{"formula": "rhombohedral Cd2Pb3S4Se", "sg": "No. 160", "xc": "MACE-MPA-0 (machine-learned potential)", "lowest optical phonon at the zone centre (negative if imaginary) [cm⁻¹]": 27.08}
{"formula": "monoclinic Hf2O8TiW", "sg": "No. 6", "case": "biaxial ε∥ = -0.8%, (001) plane", "xc": "r2SCAN meta-GGA", "net moment [μB/atom]": 0.12}
{"formula": "hcp Pd", "sg": "No. 194", "case": "shear strain of +2.25% between the [1-100] and [0001] directions", "xc": "rev-vdW-DF2", "lowest optical phonon at the zone centre (negative if imaginary) [cm⁻¹]": 72.26}
{"formula": "2H-Se2W", "case": "biaxial ε∥ = -1.2%, (0001) plane", "xc": "GFN1-xTB (tight binding)", "remark": "without LO-TO splitting", "top optical phonon [cm-1]": 315, "measured": "unstrained Se2W (P63/mmc): highest zone-centre phonon 310 cm⁻¹ (resonant Raman scattering)"}
{"formula": "orthorhombic Al4Co2IrNi", "sg": "No. 47", "case": "biaxial ε∥ = -0.75%, (001) plane", "xc": "GGA-PBEsol", "lattice constant a [Å]": 2.870, "lattice constant b [Å]": 5.705, "lattice constant c [Å]": 5.855, "density [g/cm³]": 8.259, "mean distance to the nearest neighbour [Å]": 2.468, "shortest distance from Co to its first shell of neighbours [Å]": 2.439}
{"formula": "trigonal MoSSe", "sg": "No. 164", "xc": "PBE+D3(BJ)", "density [g/cm³]": 6.212, "mean distance to the nearest neighbour [Å]": 2.444, "lattice constant a [Å]": 3.211, "lattice constant c [Å]": 12.40, "mean distance from the Mo site to its 6 nearest neighbours [Å]": 2.463}
{"formula": "ZnGa6SiN8", "sg": "Pm", "xc": "GFN1-xTB (tight binding)", "volume [Å³/atom]": 12.7}
{"formula": "orthorhombic MoO6Re", "sg": "No. 25", "case": "-4.5% strain along [010], no Poisson relaxation", "xc": "GGA-PBEsol", "mean distance to the nearest neighbour [Å]": 1.812, "shortest distance from Mo to its first shell of neighbours [Å]": 1.739, "longest distance from Mo to its first shell of neighbours [Å]": 2.063}